ordered W0.6Mo0.4N [Cm, monoclinic] ((100) biaxial strain, ε = -0.5%) was studied in PET-OMat-S (machine-learned potential), where its volume equals 10.2 Å³/atom. CaSO4 [F-43m] (at 2 GPa) was studied in PBEsol, where its calculated band gap equals 5.25 eV. In experiments on GaP0.5As0.5 (alloy, F-43m), the band gap is 2.05 eV. CuAu-ordered Ga2PAs [P-4m2] was studied in HSE06, where its calculated band gap equals 1.82 eV. Experimentally, HfO2 (P21/c) at ambient pressure has a highest zone-centre phonon of 773 cm⁻¹ (Raman scattering). cubic HfO2 [Fm-3m] (at 6 GPa) was studied in r2SCAN (remark: without LO-TO splitting), where its highest zone-center phonon frequency equals 612 cm-1. Within optB88-vdW, Hf2ZrTiSe8 [P-3m1] (-2.4% biaxial strain in the (0001) plane) is found to have a density of states within about 0.4 eV of the Fermi level of 0.201 states/eV per atom, an energy relative to the unstrained cell of 12.49 meV/atom and a mean in-plane stress, positive in tension of -3.375 GPa. In experiments on unstrained SiO2 (P42/mnm), the optical gap is 8.75 eV (single crystal, 290 K, optical absorption threshold). silica [C2, monoclinic] ([100]–[010] shear strain: +1.2%) was studied in PBE, where its calculated smallest direct gap equals 5.707 eV. A sheet of SnGeO2 (+2.4% uniaxial strain along a shortest lattice vector, other dimensions held) was studied in PBE, where its energy relative to the unstrained cell equals 1.747 meV/atom and its uniaxial stress, positive in tension equals 0.772 N/m. Hf2ZrSnS8 [I-42m, tetragonal] was studied in MACE-MPA-0+D3(BJ) (machine-learned potential) (remark: without LO-TO splitting), where its highest zone-center phonon frequency equals 366 cm-1. Experiment gives unstrained NaH (Fm-3m) a volume of 14.53 Å³/atom (diffraction). B1 sodium hydride ((001) biaxial strain, ε = -1%) was studied in PBE+D3(BJ), where its volume equals 13.1 Å³/atom. ordered Cd0.8Hg0.2S0.4Te0.6 [Cm, monoclinic] ((100) biaxial strain, ε = +1%) was studied in PBE, where its volume equals 32.3 Å³/atom. Within WC, ZrTiN2 [P4/mmm] (remark: doubtful: it includes the strain energy of another functional's geometry) is found to have a formation energy of -1.87 eV/atom. Within PET-MAD-S 1.6 (machine-learned potential), Rb2LiRhCl6 [P-3m1, trigonal] is found to have a formation energy of -1.74 eV/atom.